Compound & Space group & Case & Functional & Remark & Result & measured \\
\hline
ordered AlAs0.75Sb0.25 & R3m & +1% (0001) biaxial strain & GFN1-xTB (tight binding) & without LO-TO splitting & maximum zone-center phonon frequency (no LO-TO splitting) 398 cm^-1 & - \\
AuIn4 & C2/m & uniaxially strained by -1.6% along [010] & PET-OMat-S (machine-learned potential) & - & volume 26.2 Å³/atom & - \\
bismuth triiodide & - & nanosheet & r²SCAN & - & calculated band gap 2.91 eV & - \\
CaZn2Ga2 & P4/nmm & - & GGA-PBE & - & volume 19.5 Å³/atom & - \\
BiAs5Se2Te7 & - & nanosheet, keeping the BiSb5Se2Te7 lattice & r²SCAN & - & effective mass of electrons 0.15 m0 & - \\
Fe6TeSe5 & R3 & - & r²SCAN & - & volume 18.4 Å³/atom & - \\
magnesium indium oxide & Fd-3m & keeping the CdIn2O4 lattice & DFT-LDA & without LO-TO splitting & maximum zone-center phonon frequency (no LO-TO splitting) 530 cm^-1 & - \\
Ge2SbGaTe5 & P3m1 & uniaxially strained by -1.2% along [0001] & r²SCAN & - & DOS near E_F (about ±0.2 eV) 0.222 states/eV per atom & - \\
B2 YZn & - & - & GGA-PBE & - & bulk modulus K 60 GPa & bulk modulus = 64.2 GPa (single crystal, from single-crystal elastic constants) \\
TaRhS4 & - & nanosheet & HSEsol & - & ionisation energy 6.36 eV & - \\
TiTaN2 & P4/mmm & - & GGA-PBE & - & ΔH_f -1.33 eV per atom & - \\
4H-ZnS & P63mc & +1.5% biaxial strain in the (0001) plane & Stillinger-Weber (force field) & - & volume 20.0 Å³/atom & unstrained ZnS (4-layer polytype, P63mc): volume = 19.81 Å³/atom (diffraction) \\
TaVN2 & P-6 & - & GGA-PBEsol & - & DOS near E_F (about ±0.4 eV) 0.242 states/eV per atom & - \\
K2MnCoF6 & P4/mmm & ε = +2.4% along [100], all other strain components zero & DFT-LDA & not the ground state & DOS near E_F (about ±0.2 eV) 0.571 states/eV per atom; DOS spin polarization near E_F -71.99 %; maximum spin magnetic moment on a single atom 4.435 Bohr magnetons & - \\
ScGaAl2N4 & P3m1 & ordered P3m1 structure with 20% unlike-atom pairs & AM05 & - & volume 11.6 Å³/atom & - \\
SrAlSiH & P3m1 & - & GGA-PBEsol & - & bulk modulus K 55 GPa & - \\
Se3Cl2 & P21/c & ε = +2.4% along [100], all other strain components zero & SCAN & - & effective mass of electrons 0.97 m0 & - \\
ordered W0.5Mo0.5Se2 & P3m1 & - & vdW-DF-C09 & - & ΔH_f -0.40 eV per atom & - \\
CdCl2-type nickel chloride & R-3m & -3% (0001) biaxial strain & PBE+D3(BJ) & without LO-TO splitting & maximum zone-center phonon frequency (no LO-TO splitting) 267 cm^-1 & - \\
ordered PtGe0.25Si0.75 & R3m & - & vdW-DF-cx & - & calculated band gap 0.00 eV & - \\
GaAl2Sb2As & P3m1 & +1% (10-10) biaxial strain & PET-OMAD-S (machine-learned potential) & - & volume 27.1 Å³/atom & - \\
Li4SiGeO6 & Cm & uniaxially strained by -1.2% along [001] & vdW-DF2 & - & calculated band gap 3.66 eV & - \\
Sr2CuCrF10 & P-1 & - & PBE+U & - & magnetization M 0.21 μB per atom & - \\
elpasolite CLLC & - & - & vdW-DF-C09 & - & volume 29.6 Å³/atom & - \\